We ran MACE-MPA-0 (machine-learned potential) on Li5PSe (P4/mmm) and found that its V/N is 15.4 Å3/atom.
When TiMoN2 (Amm2) is calculated with HSE06 (remark: doubtful: it includes the strain energy of another functional's geometry), the formation energy is -1.13 eV per atom.
We ran r2SCAN on InAl2P3 (Immm) (remark: without LO-TO splitting) and found that its maximum zone-center phonon frequency (no LO-TO splitting) is 322 cm⁻¹.
When Cs2PoI6 (I4/m) (+4.5% biaxial strain in the (001) plane) is calculated with PBEsol, the V/N is 46.0 Å3/atom. As measured, unstrained Cs2PoI6 (Fm-3m) has a volume of 45.52 Å³/atom (diffraction).
We ran HSEsol on MnCr2S4 (P-1) (on the lattice of MnCr2Se4) (remark: doubtful) and found that its largest local spin magnetic moment μ_spin is 4.601 μB. Experimentally, unstrained MnCr2S4 (Fd-3m) has an ordered moment of 4.7 μB (powder, for Mn, 4.2 K, neutron diffraction).
When Al2B4As3Sb3 (P3m1) (on the lattice of Ga2B4As3Sb3) is calculated with r2SCAN+SOC, the calculated smallest valence-to-conduction band gap at the same k-point is 0.439 eV.
We ran PET-MAD-S 1.6 (machine-learned potential) on Ga4N3As (P3m1) (remark: without LO-TO splitting) and found that its maximum zone-center phonon frequency (no LO-TO splitting) is 660 cm⁻¹.
We ran PBEsol on LaYAuGe (Amm2) and found that its bulk modulus B0 is 75 GPa.
We ran optPBE-vdW on CdZnAl3InO8 (Cm) and found that its V/N is 11.3 Å3/atom.
When KTlPdClBr3 (Pm) is calculated with HSE06, the calculated band gap Eg is 2.48 eV.
We ran LDA on ordered Mg0.5Cd0.5Se (P-4m2) (biaxial ε∥ = +1.5%, (100) plane) and found that its V/N is 26.8 Å3/atom.
When Ag2B (P-3m1) is calculated with LDA, the V/N is 13.1 Å3/atom.
We ran r2SCAN on AlB3N4 (P-4m2) (under uniaxial strain of +1.5% in the [110] direction) and found that its strain energy Es is 2.294 meV per atom and its uniaxial stress (tension positive) is 7.512 GPa.
When TiZn (P4/mmm) is calculated with PBEsol+SOC, the net magnetization is 0.12 μB/atom.
When Sn2TiS2Se4 (P-3m1) (biaxial ε∥ = +3%, (0001) plane) is calculated with r2SCAN+D3(BJ), the V/N is 24.8 Å3/atom.
When Hg3STe2 (Cc) is calculated with PET-MAD-S 1.6 (machine-learned potential), the elastic-constant Debye temperature TD is 142.6 K.
We ran LDA on Cu2Al (Fm-3m) and found that its V/N is 14.2 Å3/atom.
When InGaAsP (P-4m2) (under uniaxial strain of +1.5% in the [001] direction) is calculated with HSE06, the lattice parameter along the a axis is 4.064 angstrom, the cell parameter along the c axis is 11.80 angstrom, the ρ is 4.946 g/cm3, the mean nearest-neighbor separation is 2.483 angstrom, the smallest first-neighbour distance of phosphorus is 2.419 angstrom and the longest P bond length in the first coordination shell is 2.552 angstrom.
When ordered ZnS0.5Te0.5 (P3m1) is calculated with Stillinger-Weber (force field), the V/N is 24.2 Å3/atom.
When Sr5Se2S2Te (Cm) is calculated with PBEsol, the direction-averaged hole mass mh (harmonic mean) is 0.437 m_e, the frequency of the highest optical mode at Γ in the computed cell is 215.3 cm⁻¹ and the formation energy referenced to the I4/m phases of Sr5Se4Te and Sr5S4Te is 4.108 meV per atom.
We ran PBEsol on Cs2TeS2 (Cmc2_1) and found that its V/N is 34.1 Å3/atom.
When Ca2Tl3Al (Cm) is calculated with PBEsol, the density of states N(E) averaged over approximately EF ± 0.2 eV is 0.446 states/eV per atom, the Voigt–Reuss–Hill shear modulus is 16.25 GPa, the isotropic Young's modulus in the Voigt–Reuss–Hill (VRH) scheme is 42.95 GPa, the isotropic Poisson ratio (VRH) is 0.322, the longitudinal sound velocity vl (polycrystalline) is 2.860 km/s and the transverse sound velocity vt of the polycrystalline aggregate is 1.466 km/s.
When TaAu4 (C2/m) is calculated with PBEsol, the density of states N(E) averaged over approximately EF ± 0.4 eV is 0.649 states/eV per atom, the Voigt–Reuss–Hill shear modulus is 28.87 GPa, the isotropic Young's modulus in the Voigt–Reuss–Hill (VRH) scheme is 82.59 GPa, the frequency of the highest optical mode at Γ in the computed cell is 156.4 cm⁻¹, the isotropic Poisson ratio (VRH) is 0.430 and the longitudinal sound velocity vl (polycrystalline) is 3.527 km/s.
When LaHfAs2 (R-3m) is calculated with PBEsol (remark: without LO-TO splitting), the maximum zone-center phonon frequency (no LO-TO splitting) is 206 cm⁻¹.